{"formula": "LiFe2O2(PO4)", "sg": "C222", "xc": "r2SCAN+U", "largest atomic moment [μB]": 3.96, "magnetisation [T]": 0.00, "lead of parallel spins over the best other order [meV per magnetic atom]": -155}
{"formula": "manganese osmium oxide MnOsO₄", "sg": "P2₁/c, monoclinic", "xc": "r2SCAN+U", "largest atomic moment [μB]": 3.66, "magnetisation [T]": 0.56, "size of the spin polarisation at Fermi level [%]": 38, "lead of parallel spins over the best other order [meV per magnetic atom]": 30.5}
{"formula": "cobalt hydride Co₈H", "sg": "Cmmm, orthorhombic", "xc": "r2SCAN", "largest atomic moment [μB]": 2.00, "magnetisation [T]": 1.91, "size of the spin polarisation at Fermi level [%]": 63, "lead of parallel spins over the best other order [meV per magnetic atom]": 225.7}
{"formula": "cesium iron oxide CsFeO₂", "sg": "Cmce, orthorhombic", "xc": "r2SCAN+U", "largest atomic moment [μB]": 3.64, "magnetisation [T]": 0.00, "lead of parallel spins over the best other order [meV per magnetic atom]": -242, "expt.": "CsFeO2 (Pbca): ordered moment = 3.9 μB (for Fe, neutron powder diffraction)"}
{"formula": "Cs3Cr2H3F6", "sg": "R3m", "xc": "r2SCAN+rVV10", "largest atomic moment [μB]": 2.17, "magnetisation [T]": 0.00, "lead of parallel spins over the best other order [meV per magnetic atom]": -177}
{"formula": "Ag2MnHfSe4", "sg": "I-42m", "xc": "PBE", "largest atomic moment [μB]": 4.13, "magnetisation [T]": 0.00, "lead of parallel spins over the best other order [meV per magnetic atom]": -12}
{"formula": "MnFeO3", "sg": "C2/m", "xc": "r2SCAN", "largest atomic moment [μB]": 3.44, "magnetisation [T]": 0.00, "lead of parallel spins over the best other order [meV per magnetic atom]": -298}
{"formula": "Tl2MoSiF6", "sg": "Fm-3m", "xc": "HSE06", "largest atomic moment [μB]": 3.92, "magnetisation [T]": 0.00}
{"formula": "TlFeO3", "sg": "Pnma", "xc": "r2SCAN", "largest atomic moment [μB]": 3.83, "magnetisation [T]": 0.00, "lead of parallel spins over the best other order [meV per magnetic atom]": -249}
{"formula": "magnesium iron molybdenum oxide MgFeMoO₄", "sg": "Imma, orthorhombic", "xc": "r2SCAN+U", "largest atomic moment [μB]": 4.00, "magnetisation [T]": 0.00, "lead of parallel spins over the best other order [meV per magnetic atom]": -131}
{"formula": "K2Fe3CuAs4", "sg": "Ima2", "xc": "r2SCAN+rVV10", "largest atomic moment [μB]": 2.83, "magnetisation [T]": 0.00, "size of the spin polarisation at Fermi level [%]": 0.0, "lead of parallel spins over the best other order [meV per magnetic atom]": -255}
{"formula": "Zr-Fe-Co compound Zr₃FeCo₄", "sg": "Im3̄m, cubic", "xc": "r2SCAN", "largest atomic moment [μB]": 3.35, "magnetisation [T]": 0.75, "size of the spin polarisation at Fermi level [%]": 50, "lead of parallel spins over the best other order [meV per magnetic atom]": 103}